| Crystal | Space group | System | Functional | Remark | Result | measured |
|---|---|---|---|---|---|---|
| Ag<sub>4</sub>InMg(100) surface | C2/m | slab: large | RPBE | - | RPBE E<sub>ad</sub>(H<sub>2</sub>O) -0.39 eV; RPBE E<sub>ad</sub>(NH<sub>3</sub>) -0.56 eV; E<sub>ads</sub>(H<sub>2</sub>O) − E<sub>ads</sub>(NH<sub>3</sub>) (RPBE) 0.172 eV | - |
| HgGaSbTe | R3m | (11-20) surface | HSE06, as a correction to r2SCAN+rVV10 | - | ionization potential from the HSE06 hybrid functional 4.82 eV; EA (HSE06, most stable surface) 4.39 eV | - |
| Nd<sub>5</sub>Se<sub>4</sub> | R-3m | - | r2SCAN | - | atomic volume 28 A^3/atom | - |
| Ga<sub>2</sub>HgO<sub>4</sub> | Fd-3m | - | r2SCAN+rVV10 | - | density 8.24 g/cc; energy above the lowest-energy combination of other phases 42 meV per atom; E<sub>coh</sub> 4.22 eV per atom | - |
| Ag<sub>16</sub>In<sub>15</sub>NbSe<sub>8</sub>Te<sub>24</sub> | P1 | - | r2SCAN+rVV10 | - | bulk elastic modulus 47 GPa | - |
| Lu<sub>2</sub>MgTe<sub>4</sub> | Fd-3m | - | the study of doping limits (r2SCAN, against HSE06's band edges) | - | n-type dopability limit below the conduction-band minimum (CBM) -0.74 eV; Fermi-level limit for hole doping, measured upward from the top of the valence band -0.21 eV; lower of the n-type and p-type doping limits -0.74 eV | - |
| NpO<sub>12</sub>Sm<sub>6</sub> | R-3 | - | HSE06 | 4f levels left out | calculated bandgap energy 3.7 eV | - |
| LiWRu2 | Fm-3m | neutral Ru vacancy | r2SCAN | - | change in net magnetic moment per vacancy 0.00 μ_B | - |
| NbNi<sub>9</sub>Sn<sub>2</sub> | P4/mmm | interstitial B (B<sub>i</sub>) | r2SCAN | - | binding energy of a single interstitial B atom 0.23 eV; partial atomic volume of a single added B atom 7.5 Å3; change in the cell's net magnetic moment due to a single boron interstitial 0.00 μ_B | - |
| MgN<sub>2</sub>Zr | I4<sub>1</sub>/amd | N vacancy (VN) | r2SCAN, against HSE06's band edges | - | depth of the defect's deepest level from the nearer band edge 0.75 eV | - |
| IrMg<sub>2</sub>Sn | P6<sub>3</sub>/mmc | - | r2SCAN | - | bulk elastic modulus 103 GPa | - |
| Heusler ScCu2In | Fm-3m | - | r2SCAN | - | atomic volume 16 A^3/atom | volume 16.09 Å³/atom (diffraction) |